Calculated properties

According to DFT (PBEsol), monoclinic AlRbS2 (#15) has a mh* (harmonic average over directions) of 1.577 mₑ, a modulus of rigidity (Hill average) of 8.73 GPa, a Young's modulus (Voigt–Reuss–Hill average) of 22.41 GPa, a Poisson's ratio from the Hill-averaged bulk and shear moduli of 0.283, a longitudinal wave velocity of the polycrystalline aggregate of 3.308 km s⁻¹ and a speed of sound (shear waves, polycrystal) of 1.818 km s⁻¹.
At the r2SCAN meta-GGA level, monoclinic ordered Rb0.5K1.5N2F (#8) (at 10 GPa) shows a cell length a of 14.10 Å, a length of lattice vector b of 3.256 Å, a length of lattice vector c of 6.673 Å, a ρ_calc of 3.249 g/cm³, a mean nearest-neighbor separation of 1.976 Å and a distance from rubidium to the closest atom in its first coordination shell of 2.619 Å.
At the rev-vdW-DF2 level, orthorhombic SnIr3Ti3Li3Si2 (#44) (+2.25% biaxial strain in the (100) plane) shows a calculated bandgap energy of 0.92 eV.
At the HSE06 hybrid DFT level, Mg4PdSn (I422) (on the lattice of Mg4PdAl) shows a D(E) averaged from about 0.2 eV below to about 0.2 eV above EF of 0.347 states/eV per atom.
At the SCAN+rVV10 level, hexagonal Ga2Ru3Sr (#191) shows a magnetic moment per atom of 0.46 μ_B/atom.
At the DSH level, triclinic CsGeSe3 (#2) shows a calculated bandgap energy of 2.86 eV.
According to HSE06 hybrid DFT, orthorhombic ordered Ga0.5Al0.5P0.5Sb0.5 (#26) has a calculated bandgap energy of 0.93 eV.
According to WC, orthorhombic Ni5Ag (#47) has a magnetic moment per atom of 0.49 μ_B/atom.
According to DFT (PBEsol), Cu3Au-type Cu3Pt has an electron-phonon interaction constant lambda of 0.129 and an electron mean free path (EMFP) at 300 K of 28.61 nm.
According to HSE06 hybrid DFT, trigonal Al8YCa3 (#156) has a calculated bandgap energy of 0.00 eV.
According to MACE-MPA-0 (machine-learned potential), Sn3SiGe4 (Amm2) (remark: without LO-TO splitting) has a highest Γ-point phonon frequency of 299 cm-1.
At the PBEsol+D3 level, trigonal Al3As2Sb (#156) (+2% biaxial strain in the (0001) plane, other dimensions held) shows a strain-induced change in total energy of 9.843 meV atom⁻¹ and a direction-averaged in-plane stress σip (positive for tension) of 2.946 GPa.
According to WC, monoclinic AcLaLi4K2As4 (#12) (+1% biaxial strain in the (001) plane) has a calculated bandgap energy of 0.93 eV.
At the r2SCAN meta-GGA level, trigonal silver aluminium diselenide (AgAlSe2) (#156) (+1.5% uniaxial strain along [1-100], other dimensions held) shows a calculated Eg^dir of 1.554 eV. Experiment gives unstrained AgAlSe2 (I-42d) a band gap of 2.55 eV.
At the r2SCAN meta-GGA level, monoclinic KRb3Cs2At6 (#8) shows an average electron effective mass of 0.30 mₑ.
According to r2SCAN meta-GGA, SrAgPO4 (I-4) has a mh* (harmonic average over directions) of 6.619 mₑ.
At the TPSSh level, trigonal Be5MgS2Te4 (#156) (+3% uniaxial strain along [0001]) shows a calculated bandgap energy of 1.20 eV.
According to MS1, TiGaAl (P-6m2) (on the lattice of ScGaAl) has a calculated bandgap energy of 0.00 eV.
According to PBEsol+D3(BJ), AgAlO2 (P63/mmc) (+1% uniaxial strain along [0001]) (remark: without LO-TO splitting) has a highest Γ-point phonon frequency of 793 cm-1. When unstrained AgAlO2 (3-layer polytype, R-3m) is measured, the highest zone-centre phonon is 711 cm⁻¹ (powder, Raman).
According to HSE06 hybrid DFT, tetragonal chromium disilicide (CrSi2) (#139) has a formation energy from the elements of -0.10 eV per atom. When CrSi2 (P6222) is measured, the formation enthalpy is -77.3 kJ/mol (298 K).
At the DFT (PBEsol) level, trigonal PbScIO6 (#149) shows an elastic Debye temperature θD of 339.9 K.
At the DFT (PBEsol) level, Ir8PdPt (P4/m) shows a D(E) averaged from about 0.2 eV below to about 0.2 eV above EF of 1.079 states/eV per atom.
At the TASK level, rhombohedral AlGa2B2As5 (#160) shows a mh* (harmonic average over directions) of 0.194 mₑ.
At the r2SCAN meta-GGA level, monoclinic CdBeSe2 (#8) (at 1 GPa) shows a lowest optical phonon frequency at Γ (imaginary shown as negative) of 38.32 cm-1, a mean high-frequency relative permittivity of 6.159 and a directionally averaged long-wavelength refractive index of 2.482.